DFT results

Formula, Space group, Case, Method, Remark, Result, experiment
CuAg8, "I4/mmm, no. 139", -, MACE-MPA-0 (machine-learned potential), -, elastic constant C44 42.96 GPa; Poisson's ratio (Hill average) 0.358; longitudinal speed of sound in a polycrystal 3.517 km/s; transverse speed of sound in a polycrystal 1.653 km/s; elastic Debye temperature 213.7 K, -
Mg3ZnSe4, "P-43m, no. 215", -, r2SCAN, -, formation energy -1.30 eV per atom, -
Y2In2AlN5, "R-3m, no. 166", -, PET-OMat-S (machine-learned potential), -, elastic constant C44 79.34 GPa; Poisson's ratio (Hill average) 0.299; longitudinal speed of sound in a polycrystal 6.322 km/s; transverse speed of sound in a polycrystal 3.384 km/s; elastic Debye temperature 481.2 K, -
ZrSiC2, "P63mc, no. 186", -, PBEsol, without LO-TO splitting, highest zone-center phonon 820 cm⁻¹, -
CuSiAsS, "R3m, no. 160", -, PET-OMAD-S (machine-learned potential), -, shear modulus (Hill average) 37.72 GPa; Young's modulus (Hill average) 98.16 GPa; elastic constant C11 142.5 GPa; elastic constant C12 61.30 GPa; elastic constant C13 42.49 GPa; elastic constant C33 163.0 GPa, -
InBiS2, R-3m, -, PET-OMat-S (machine-learned potential), -, elastic constant C44 24.87 GPa; highest zone-centre vibration of the computed cell 217.9 cm⁻¹; Poisson's ratio (Hill average) 0.316; longitudinal speed of sound in a polycrystal 3.297 km/s; transverse speed of sound in a polycrystal 1.709 km/s; elastic Debye temperature 190.2 K, -
TiNiGe, "Pnma, no. 62", (001) plane strained biaxially by -1.5%, r2SCAN+rVV10, -, volume 13.3 Å³ per atom, -
KAuSe2, "P4/mbm, no. 127", (100) plane strained biaxially by -2%, PBEsol, doubtful, mean electronic relative permittivity 8.127; long-wavelength refractive index (mean over directions) 2.851, -
KGaSe2, "C2/c, no. 15", (001) plane strained biaxially by +1.6%, LDA, -, "energy relative to the unstrained cell 1.618 meV/atom; mean in-plane stress, positive in tension 0.553 GPa", -
CdI2-type VI2, -, uniaxially strained by +1.5% along [1-100], r2SCAN+D3(BJ), -, magnetic moment 1.00 μB per atom, -
AlBP2, "Pmn21, no. 31", "+2.4% [001] uniaxial strain, lateral dimensions fixed", TASK, -, calculated smallest direct gap 1.320 eV, -
Cd2GaBiO6, "R3, no. 146", -, PBE0+SOC, -, volume 12.1 Å³ per atom, -
Ba2PtCuSb2, P-6m2, -, PET-OMAD-S (machine-learned potential), -, shear modulus (Hill average) 23.24 GPa; Young's modulus (Hill average) 60.99 GPa; elastic constant C11 102.2 GPa; elastic constant C12 61.41 GPa; elastic constant C13 29.34 GPa; elastic constant C33 67.22 GPa, -
Ti2InZn, "P4/mmm, no. 123", -, HSE06, -, calculated band gap 0.00 eV, -
Re2S3Se, "Pm, no. 6", -, HSE06+D3(BJ), -, volume 17.2 Å³ per atom, -
Ga2S3, "Imm2, no. 44", "ε_biax = +1% in the (001) plane, all other strains zero", r2SCAN, -, calculated band gap 1.91 eV, unstrained Ga2S3 (Cc): band gap 2.8 eV
IrCoCuAl3, P4mm, -, AM05, -, volume 12.5 Å³ per atom, -
Cd2Mg2SeTe3, "R3m, no. 160", -, PBEsol, -, hole mass (harmonic mean over directions) 0.281 m_e; shear modulus (Hill average) 12.85 GPa; Young's modulus (Hill average) 34.87 GPa; elastic constant C11 61.63 GPa; elastic constant C12 31.48 GPa, -
LaNi4In, "F-43m, no. 216", -, r2SCAN, -, lowest optical phonon at the zone centre (negative if imaginary) 97.54 cm⁻¹, -
SrCuZn2In, Imm2, on the lattice of SrAgZn2In, HSE06, -, density of states within about 0.2 eV of the Fermi level 0.489 states/eV per atom, -
Cd2ZnSeTe2, "Cm, no. 8", -, PBEsol, -, transverse speed of sound in a polycrystal 1.736 km/s; elastic Debye temperature 187.0 K, -
Ga3AlNAs3, "Cm, no. 8", -, MACE-MPA-0 (machine-learned potential), -, lowest optical phonon at the zone centre (negative if imaginary) 62.40 cm⁻¹, -
RbNaSe, "P4/nmm, no. 129", -, PBEsol, -, lowest optical phonon at the zone centre (negative if imaginary) 60.44 cm⁻¹; mean electronic relative permittivity 4.004; long-wavelength refractive index (mean over directions) 2.001; birefringence (extraordinary less ordinary index) -0.007, -
NbTi3Si4, Pm, -, r2SCAN, -, density of states within about 0.2 eV of the Fermi level 0.471 states/eV per atom, -
BaYNO, P4/mmm, -, SevenNet-0 (machine-learned potential), -, shear modulus (Hill average) 44.92 GPa; Young's modulus (Hill average) 115.4 GPa; elastic constant C11 180.1 GPa; elastic constant C12 84.49 GPa; elastic constant C13 54.49 GPa; elastic constant C33 102.6 GPa, -
InS, "P63/mmc, no. 194", -, PET-OMat-S+D3(BJ) (machine-learned potential), -, volume 25.9 Å³ per atom, InS (Pnnm): volume 23.29 Å³/atom (diffraction)
TiMoN2, "P312, no. 149", -, PET-OMat-S (machine-learned potential), without LO-TO splitting, highest zone-center phonon 572 cm⁻¹, -
Heusler FeCo2Ge, -, uniaxially strained by -0.8% along [111], AM05+SOC, -, "density of states within about 0.2 eV of the Fermi level 1.116 states/eV per atom; largest spin moment on one atom 2.781 μB; largest orbital moment on one atom, in size 0.072 μB", -
Sc2InN3, "P-3m1, no. 164", (0001) plane strained biaxially by -3.6%, evGW@r2SCAN, -, calculated smallest direct gap 3.376 eV, -
BeZnGe2N4, "I-4, no. 82", under 4.5 GPa, BEEF-vdW, -, calculated band gap 2.45 eV, -
Hf2GaC, R-3m, -, r2SCAN+rVV10, -, density of states within about 0.2 eV of the Fermi level 0.257 states/eV per atom; mean Fermi velocity 6.956 10⁵ m/s, -
LaIn2, "Fd-3m, no. 227", -, HSE06, -, density of states within about 0.2 eV of the Fermi level 0.495 states/eV per atom, -